Computed values

[rVV10] SrCaI3Br [C2/m]: volume = 40.9 A^3/atom
[DFT (PBEsol)] CoAlSi [P21/m], at 3 gigapascals: volume = 13.1 A^3/atom
[r2SCAN+SOC] WC-type zirconium monotelluride: volume = 24.3 A^3/atom; vs observed: volume 23.68 Å³/atom (diffraction)
[r2SCAN+D4] CdHg2Zn2Se5 [R3m], (0001) biaxial strain, ε = +3.6%: volume = 27.4 A^3/atom
[HSE06 hybrid DFT] CaMgPH [R-3m]: volume = 18.5 A^3/atom
[DFT (PBEsol)] Ba3Ti2Se6 [I4/mmm]: volume = 27.9 A^3/atom
[r2SCAN meta-GGA] Zn2SeTe [P-4m2], uniaxial strain ε = +1% along [001]: volume = 25.6 A^3/atom
[DFT (PBEsol)] Ga4AlAs3Sb2 [R3m], (10-10) biaxial strain, ε = -1.2%: volume = 24.6 A^3/atom